Computed values

HSE06@PBE run on RbAg₃BrICl₂ (space group P4/mmm) finished: calculated smallest direct gap = 3.218 eV
PBE+D3 run on LiAgClBr (space group P4/mmm), (100)-plane biaxial strain: +2.4% finished: elastic strain energy = 4.339 meV/atom, average in-plane normal stress (+ tensile, − compressive) = 1.336 GPa
PBE run on CrTaO₄ (space group Cmmm) (remark: doubtful) finished: lowest optical-branch frequency at the BZ center (negative for an imaginary mode) = 61.93 1/cm
HSE06 run on Pb₂TeS (space group R3̄m) finished: calculated energy band gap = 1.1 eV
r2SCAN run on RuCrCN (space group P63mc) finished: atomic volume = 9 A^3/atom
PBE run on TiVO₄ (space group Cm) finished: shortest center-to-vertex distance in the Ti coordination polyhedron = 1.770 Å, maximum distance from Ti to its first-shell neighbors = 2.165 Å
PBEsol run on Sc₂GaAlS₆ (space group R3) finished: conduction-band effective mass = 1.06 m₀
RPBE run on NiAs₂O₆ (space group P3̄1m) finished: atomic volume = 11 A^3/atom
PBEsol run on SnGeSeTe (space group Pmm2), (001)-plane biaxial strain: +0.75% finished: maximum distance from Te to its first-shell neighbors = 3.102 Å, out-of-plane strain normal to (001) = -0.557 %
r2SCAN run on Ta₂Nb₂CN₃ (space group Cm) finished: atomic volume = 11 A^3/atom
SCAN run on Ta₂Nb₂C₂TeS (space group Pmm2), +3% uniaxial deformation along [010], cell otherwise fixed finished: average DOS within approximately ±0.2 eV of the Fermi level = 0.300 states/eV per atom
PBEsol run on ZnGa₆SiN₈ (space group P4̄2m), strained +3.6% in shear between [110] and [001] finished: conduction-band effective mass = 0.19 m₀
AM05 run on hcp Cd (space group P6₃/mmc), +2% (0001) biaxial strain, out-of-plane dimension fixed finished: average DOS within approximately ±0.2 eV of the Fermi level = 0.282 states/eV per atom
PBEsol run on Zr₂TiSnTe₈ (space group P2/m) finished: average DOS within approximately ±0.4 eV of the Fermi level = 0.434 states/eV per atom
LDA run on CdZn4S3Se2 (space group R3m) finished: E_f = -0.7 eV/atom
LDA run on Cd₅HgS₆ (space group P3m1) finished: calculated smallest direct gap = 0.477 eV
GLLB-SC run on LiC (space group Immm), (010)-plane biaxial strain: +3% (remark: doubtful: the differences between the cells may be largely numerical noise or rounding) finished: conduction-band effective mass = 0.74 m₀
PET-MAD-S 1.6 (machine-learned potential) run on TaNb₅N₆ (space group Cm) finished: E_f = -1.3 eV/atom
PBEsol run on CdZnTe2 (space group R3m) finished: hole effective mass (harmonic mean over directions) = 0.162 m₀
MACE-MPA-0 (machine-learned potential) run on Rb₂La₂Sb₂O (space group Imm2) finished: atomic volume = 32 A^3/atom
AM05 run on t-HfO₂, uniaxially strained by +2.4% along [001] finished: atomic volume = 11 A^3/atom [lab value: unstrained HfO2 (P21/c): volume 11.53 Å³/atom (diffraction)]
r2SCAN run on HfTiGe₂ (space group Amm2) finished: average DOS within approximately ±0.2 eV of the Fermi level = 0.373 states/eV per atom, average Fermi velocity = 4.401 10⁵ m/s
PBEsol run on KRbFBr (space group Pmmm), at a pressure of 2 GPa finished: maximum distance from K to its first-shell neighbors = 3.704 Å, volume change = -7.857 %
AM05 run on CdHgTe₂ (space group Pmc2₁), uniaxially strained by +3.6% along [100] finished: elastic strain energy = 5.134 meV/atom, applied uniaxial stress (σ > 0 for tension) = 1.292 GPa
r²SCAN+rVV10 run on 2H-YCuO₂, at a pressure of 12 GPa finished: conduction-band effective mass = 0.76 m₀
PBEsol run on ScMg₂Se₃F (space group P6̄m2), (0001)-plane biaxial strain: -1.5% finished: atomic volume = 18 A^3/atom
PET-OMat-S (machine-learned potential) run on Mg₄Bi₂Se (space group P4/mmm) finished: E_f = -0.2 eV/atom
MACE-MPA-0+D3(BJ) (machine-learned potential) run on NiBrI (space group R3m), +3% (0001) biaxial strain, out-of-plane dimension fixed finished: elastic strain energy = 12.38 meV/atom, average in-plane normal stress (+ tensile, − compressive) = 2.360 GPa
MACE-MPA-0+D3(BJ) (machine-learned potential) run on InAlAsSb (space group Pmm2), +2.4% uniaxial strain along [001] finished: elastic strain energy = 1.953 meV/atom, applied uniaxial stress (σ > 0 for tension) = 0.938 GPa
PBEsol run on SnIn₂Te₄, sheet finished: mean nearest-neighbour distance = 2.954 Å, distance between the outermost atomic planes = 10.56 Å, length of lattice vector a = 4.267 Å, mean distance d_avg of the 6 nearest atoms from the In site = 3.011 Å
r2SCAN run on Ag6AsPS6 (space group R3), +2.4% uniaxial strain along [0001] finished: atomic volume = 22 A^3/atom
LDA run on BaSrZr₂O₆ (space group Pmm2), +2.4% uniaxial deformation along [001], cell otherwise fixed (remark: doubtful) finished: hole effective mass (harmonic mean over directions) = 1.747 m₀